Simulation summary

With HSE, we obtain for ScAlCO in R3̄m, #166 a theoretical band gap of 1.20 eV.
Calculations on ZnGa₂Br₄ in Fddd, #70 with HSE yield a theoretical band gap of 3.57 eV.
With HSE, we obtain for aluminum vanadate (AlVO₄) in R32, #155 a theoretical band gap of 4.34 eV.
Calculations on TiTeS in P3m1, #156 with r2SCAN+D4 yield a theoretical band gap of 0.00 eV.
With HSE, we obtain for Cs₃TlV₂O₆F₂ in C2, #5 a theoretical band gap of 4.78 eV.
With r²SCAN, we obtain for Ba₃Sc₄O₉ in R3̄, #148 a theoretical band gap of 4.13 eV.
Calculations on Ba₂CaB₆O₁₂ in R3̄, #148 with HSE yield a theoretical band gap of 6.96 eV. When it is measured, the optical gap is 6.97 eV (single crystal, UV transmission cutoff).
With DD-r2SCANH with spin-orbit coupling, we obtain for inverse perovskite LiSrH3 in Pm-3m a theoretical band gap of 3.74 eV.